(110)-oriented Ca$_{2}$O$_{7}$V$_{2}$ surface (C2/m, no. 12), 16.7 Å film by HSE06 → theoretical smallest direct gap 4.902 eV; vs lab value: bulk Ca2O7V2 (P-1): band gap 2.67 eV (powder, UV-visible absorption edge)
B$_{2}$FeW$_{2}$ (P4/mbm, no. 127) by PBEsol → density of states within about 0.4 eV of the Fermi level 0.520 states/eV per atom, spin polarisation near the Fermi level -32.71 %, largest spin moment on one atom 1.506 μB
SrPtAuSn2, (100) film, about 9 Å thick (on the ordered crystal's own axes), with In for the outermost Sn by WC (remark: doubtful) → density of states within about 0.2 eV of the Fermi level 0.487 states/eV per atom
Ga$_{2}$Pd$_{2}$ScY (P$\bar{3}$m1, no. 164) by r2SCAN → volume 18.6 Å³/atom
CTa (P6$_{3}$/mmc, no. 194), neutral native C interstitial ($\mathrm{C_{i}}$), 36-atom cell by r2SCAN → density of states within about 0.4 eV of the Fermi level 0.352 states/eV per atom
AsBiLaNi$_{2}$ (P4/nmm, no. 129) by PBEsol (remark: without LO-TO splitting) → top optical phonon 246 cm-1
PdNi2Al3 (P4/mmm), (110) surface, 10.3 Å film by v2-sregTM → theoretical band gap 0.00 eV
W2TiSiC4 (P3m1), (11-20) surface, 8.0 Å film by r2SCAN → surface energy 1.97 J/m2
CCdN$_{2}$ (R$\bar{3}$m, no. 166), vanadium incorporated on the Cd sublattice, 12.5% V by HSE06 → theoretical widest gap near the Fermi level 2.350 eV, theoretical gap between filled and empty levels 2.350 eV, net spin moment of the cell 3 μB, largest spin moment on one atom 2.486 μB
ordered K$_{2.5}$Li$_{0.5}$Sb (R$\bar{3}$m, no. 166), Cd incorporated on the Li sublattice ($\mathrm{Cd_{Li}}$), 1 in 4 by HSE12 (remark: doubtful) → net spin moment of the cell 1 μB
Ag$_{2}$Li$_{2}$P$_{2}$Sr (R$\bar{3}$m, no. 166), S incorporated on the P sublattice ($\mathrm{S_{P}}$), 1 in 8 by r²SCAN+SOC → density of states within about 0.4 eV of the Fermi level 0.137 states/eV per atom
ordered PdSe$_{0.875}$S$_{0.125}$ (P1, no. 1) by PBEsol → volume 19.1 Å³/atom